When Na2ScAsSe2S2 (P2/m) is calculated with optPBE-vdW, the volume per atom is 22.2 Å^3/atom.
When Ag2Zn2F7 (C2/m) is calculated with GGA-PBEsol, the volume per atom is 15.7 Å^3/atom.
When In2GaSe2S (P3m1) (at 1 GPa) is calculated with rev-vdW-DF2, the hole conductivity effective mass (directional harmonic mean) is 0.115 m₀.
When unstrained Hg3Bi2S2Cl8 (C2/m) is measured, the volume is 26.40 Å³/atom (293 K, diffraction). We ran rev-vdW-DF2 on Hg3Bi2S2Cl8 (C2/m) ((100) biaxial strain, ε = -0.8%) and found that its volume per atom is 26.6 Å^3/atom.